First-principles data

crystal & space group & system & theory & result & lab value \\
\hline
cristobalite-type boron arsenate & - & under an applied pressure of 9 GPa & DFT (PBEsol) & C13 90.34 GPa; C33 153.8 GPa; C44 71.79 GPa; Voigt-Reuss-Hill Poisson ratio ν_VRH 0.279; longitudinal acoustic velocity (polycrystalline average) 5.914 km/s; transverse sound velocity v_t of the polycrystalline aggregate 3.276 km/s & - \\
rhombohedral Al2AsP & No. 166 & - & DFT (PBE) & C13 59.62 GPa; C33 151.0 GPa; C44 56.20 GPa; Voigt-Reuss-Hill Poisson ratio ν_VRH 0.265; longitudinal acoustic velocity (polycrystalline average) 6.461 km/s; transverse sound velocity v_t of the polycrystalline aggregate 3.656 km/s & - \\
hexagonal AlCMo2 & No. 187 & - & DFT (PBEsol) & C13 124.7 GPa; C33 412.4 GPa; C44 167.8 GPa; ħω_p (directional average) 4.389 eV; intraband plasma energy for polarisation parallel to the basal plane 5.099 eV; intraband plasma energy for polarisation parallel to the c axis 2.407 eV & - \\
In2PAs & R-3m & - & r2SCAN meta-GGA & C13 58.46 GPa; C33 115.7 GPa; C44 45.68 GPa; Voigt-Reuss-Hill Poisson ratio ν_VRH 0.300; longitudinal acoustic velocity (polycrystalline average) 4.443 km/s; transverse sound velocity v_t of the polycrystalline aggregate 2.374 km/s & - \\
trigonal CHfNZr & No. 156 & - & DFT (PBEsol) & C13 108.0 GPa; C33 546.6 GPa; C44 126.5 GPa; ħω_p (directional average) 4.440 eV; intraband plasma energy for polarisation parallel to the basal plane 3.702 eV; intraband plasma energy for polarisation parallel to the c axis 5.632 eV & - \\
trigonal GaHSnSr & No. 156 & - & DFT (PBEsol) & C13 20.33 GPa; C33 54.20 GPa; C44 32.73 GPa; Voigt-Reuss-Hill Poisson ratio ν_VRH 0.196; longitudinal acoustic velocity (polycrystalline average) 4.068 km/s; transverse sound velocity v_t of the polycrystalline aggregate 2.502 km/s & - \\
tetragonal AlCoNbRh & No. 99 & - & DFT (PBEsol) & C13 168.2 GPa; C33 328.3 GPa; C44 126.8 GPa; ħω_p (directional average) 5.352 eV; intraband plasma energy for polarisation parallel to the basal plane 5.361 eV; direction-averaged resistivity scaling figure of merit (ρ_0λ) 8.736 10⁻¹⁶ Ω m² & - \\
tetragonal hafnium(IV) silicate & No. 141 & - & DFT (PBEsol) & C13 152.9 GPa; C33 491.8 GPa; C44 112.2 GPa; Voigt-Reuss-Hill Poisson ratio ν_VRH 0.296; longitudinal acoustic velocity (polycrystalline average) 7.394 km/s; transverse sound velocity v_t of the polycrystalline aggregate 3.982 km/s & - \\
tetragonal Al2As2GaP & No. 119 & - & DFT (PBEsol) & C13 56.57 GPa; C33 113.1 GPa; C44 54.88 GPa; Voigt-Reuss-Hill Poisson ratio ν_VRH 0.263; estimated Vickers hardness (empirical correlation) 6.454 GPa; longitudinal acoustic velocity (polycrystalline average) 5.894 km/s & - \\
tetragonal Al2CuRh & No. 123 & - & DFT (PBEsol) & C13 143.3 GPa; C33 205.1 GPa; C44 111.1 GPa; ħω_p (directional average) 6.063 eV; intraband plasma energy for polarisation parallel to the basal plane 5.491 eV; intraband plasma energy for polarisation parallel to the c axis 7.069 eV & - \\
w-boron nitride & No. 186 & - & DFT (PBEsol) & C13 61.36 GPa; C33 1047 GPa; C44 332.9 GPa; Voigt-Reuss-Hill Poisson ratio ν_VRH 0.122; estimated Vickers hardness (empirical correlation) 58.72 GPa; longitudinal acoustic velocity (polycrystalline average) 16.07 km/s & Knoop hardness 33.3 GPa (Knoop microhardness), longitudinal speed of sound 16000 m/s (wurtzite, orientational average, inelastic X-ray scattering); BN (F-43m): Poisson's ratio 0.12 (single crystal, dense-aggregate value from single-crystal elastic constants) \\
tetragonal TaTiW2 & No. 123 & - & r2SCAN meta-GGA & C13 189.9 GPa; C33 311.7 GPa; C44 65.97 GPa; ħω_p (directional average) 7.944 eV; intraband plasma energy for polarisation parallel to the basal plane 7.868 eV; intraband plasma energy for polarisation parallel to the c axis 8.094 eV & - \\